Task: estimate the LDA result for the neutral germanium vacancy in ZrGeSb in P4/nmm, no. 129 (24-site supercell, all Δμ = 0 relative to the elemental phases).
Answer: ΔEf 2.16 eV

Q: What does PBE give for the (100) surface of LiBeAs in P4/nmm (7.5 Å film)?
A: The conduction band minimum below the vacuum level is 2.77 eV.

Task: estimate the LDA result for a sheet of MoW3Se8.
Answer: conduction band minimum below the vacuum level 3.84 eV

When the (110) surface of CdTe (F-43m) is measured, the ionisation energy is 5.78 eV ((110) face).
Task: estimate the PBE result for the (110) surface of zinc-blende CdTe in F-43m (9.4 Å film).
Answer: E_vac − E_VBM 5.32 eV

Task: estimate the r2SCAN result for the neutral tin vacancy (next to 3 S and 3 Te) in Sn₃STe₂ in P3̄m1, no. 164 (supercell size: 24 atoms).
Answer: avg. 1NN radial relaxation around the defect (+ outward, − inward) 0.157 Å and maximum host-atom displacement Δr_max 0.385 Å

Q: What does LAK give for substitutional sulfur on the boron site in hexagonal rhenium diboride in P6₃/mmc, no. 194 (substitution level 1/16) (remark: doubtful: it includes the strain energy of another functional's geometry)?
A: The ΔE_sub is 3.37 eV.

Task: estimate the PET-OMat-S (machine-learned potential) result for AlIn2Ga3N6 in C2/m.
Answer: ω_max(Γ) of the simulation cell 610.6 cm-1

Task: estimate the PBEsol result for P substituting for S (1-fold site) in a sheet of As2SSe2 (25% P).
Answer: vertical distance between the top and bottom atoms 5.981 Å, average distance from the dopant site to its nearest neighbor 2.349 Å and ΔA_atom/A_atom -4.613 %

Task: estimate the MEAM (force field) result for the (010) facet of FeCo in Cmmm, no. 65 (11.9 Å slab).
Answer: surface formation energy 2.22 J/m2

Q: What does WC give for substitutional sulfur on the arsenic site (site 1 of 3) in Al₅GaP₃As₃ in P3m1, no. 156 (dopant: S, 8.33%)?
A: The theoretical widest band gap in the vicinity of the Fermi level is 0.748 eV and the theoretical HOMO-LUMO gap is 0.000 eV.

Q: What does MACE-MPA-0 (machine-learned potential) give for Ta₃ZrC₄ in P2₁/m, no. 11?
A: The Voigt–Reuss–Hill shear modulus is 217.1 GPa and the Young's modulus (Voigt–Reuss–Hill average) is 540.9 GPa.

Q: What does PBE give for neutral tin on the silicon site in ordered Sn₀.₅Si₀.₅O₂ in P4̄2₁m, no. 113 (24-site supercell, all Δμ = 0 relative to the elemental phases)?
A: The ΔEf is 3.37 eV.

Task: estimate the PBEsol result for PbSnSe₂ in P4/mmm, no. 123.
Answer: mean atomic volume 27.3 Å^3/atom

Q: What does r2SCAN give for the (010) surface of Sn2PbSi in P21/m (6.7 Å film)?
A: The DOS within ~0.2 eV of EF is 0.376 states/eV per atom.

Task: estimate the SevenNet-0 (machine-learned potential) result for the (010) surface of GeSi2C2Sn in Cm (6.9 Å film).
Answer: surface formation energy 0.84 J/m2

Q: What does LDA give for ordered In₀.₅Al₀.₅As₀.₂₅Sb₀.₇₅ in R3m, no. 160?
A: The DOS within ~0.4 eV of EF is 0.052 states/eV per atom.